HSE06 gives TbZn2PN4 (space group No. 121) (remark: 4f levels left out) a calculated VBM–CBM gap of 3.79 eV. r2SCAN gives SrNi4B (space group No. 191) a calculated VBM–CBM gap of 0.00 eV. HSE06 gives Cs2OsBr6 (space group Fm-3m) a calculated VBM–CBM gap of 1.41 eV. HSE06 gives Rh3IrZn2 (space group P4/mmm) a calculated VBM–CBM gap of 0.00 eV. HSE06 gives HfPdSn (space group P63mc) a calculated VBM–CBM gap of 0.00 eV. r2SCAN gives Y2Co3Ge5 (space group Ibam) a calculated VBM–CBM gap of 0.00 eV. HSE06 gives Rb2OsBr2Cl4 (space group No. 69) a calculated VBM–CBM gap of 1.44 eV. r2SCAN+U gives Cu2O(SeO4) (space group No. 12) a calculated VBM–CBM gap of 1.92 eV. HSE06 gives Sr2InTaO6 (space group No. 12) a calculated VBM–CBM gap of 5.75 eV. As measured, Sr2InTaO6 (P21/c) has a band gap of 3.84 eV (powder, diffuse reflectance). HSE06 predicts that C12H8B2I2 (space group No. 12) has a calculated VBM–CBM gap of 2.36 eV. HSE06 predicts that KNaHgTe2 (space group No. 119) has a calculated VBM–CBM gap of 0.89 eV. HSE06 gives BaAlBO4 (space group No. 8) a calculated VBM–CBM gap of 6.06 eV. HSE06 predicts that Rh2IrAu (space group No. 123) has a calculated VBM–CBM gap of 0.00 eV. HSE06 predicts that Sc4SnGeC (space group No. 63) has a calculated VBM–CBM gap of 0.00 eV. HSE06 predicts that Sc2S (space group No. 194) has a calculated VBM–CBM gap of 0.00 eV. r2SCAN gives Y3Pd2Au (space group P4/mmm) a calculated VBM–CBM gap of 0.00 eV. HSE06 predicts that LiSrInAs2 (space group No. 12) has a calculated VBM–CBM gap of 0.75 eV. HSE06 gives InGa4S7 (space group No. 31) a calculated VBM–CBM gap of 1.30 eV. r2SCAN gives LaAuO (space group No. 166) a calculated VBM–CBM gap of 0.82 eV. r2SCAN gives AgZn2Ga8 (space group No. 2) a calculated VBM–CBM gap of 0.00 eV. HSE06 gives KBa4U3O12 (space group Im-3m) a calculated VBM–CBM gap of 3.83 eV. r2SCAN+rVV10 predicts that LiAg2VSe4 (space group No. 121) has a calculated VBM–CBM gap of 0.34 eV. r2SCAN predicts that La2AgAu2 (space group No. 127) has a calculated VBM–CBM gap of 0.00 eV. HSE06 gives PaO2I (space group No. 63) a calculated VBM–CBM gap of 2.72 eV.